DFT results

We ran an optimally tuned hybrid with spin-orbit coupling on Zn3MoN4 (Pmn21) and found that its theoretical energy band gap is 3.2 eV.
When Cu2AgSbS4 (I-42m, tetragonal) is calculated with r2SCAN+rVV10, the theoretical energy band gap is 0.0 eV.
We ran DFT-r2SCAN on zirconium nickel stannide half-Heusler and found that its theoretical energy band gap is 0.6 eV. When it is measured, the band gap is 0.45 eV (half-Heusler, single crystal, optical reflectivity with Kramers-Kronig analysis).
We ran DFT-r2SCAN on Ba6Rh2Ag (P-31m) and found that its theoretical energy band gap is 0.0 eV.